Calculations on magnesium molybdate (space group C2/c) with HSE06 hybrid DFT yield a calculated smallest direct gap of 4.420 eV and a hole mass (harmonic mean over directions) of 1.405 m_e. When MgMoO4 (C2/m) is measured, the optical gap is 4.97 eV (the energy at which the edge's Urbach tails converge, from 100 to 500 K, by optical absorption, on a single crystal). With r2SCAN meta-GGA, we obtain for Li2CsBr3 (space group P-4m2) a volume of 30 Å³ per atom. Calculations on Na3BrI2 (space group I4/mmm) with r2SCAN meta-GGA yield a lattice constant a of 4.471 Å, a lattice constant c of 18.87 Å, a density of 3.547 g/cm³, a mean distance to the nearest neighbour of 3.059 Å and a mean distance from Na to its 6 nearest neighbours of 3.157 Å. With DFT (PBEsol), we obtain for Cd4MgO5 (space group I-4) a bulk modulus of 108 GPa.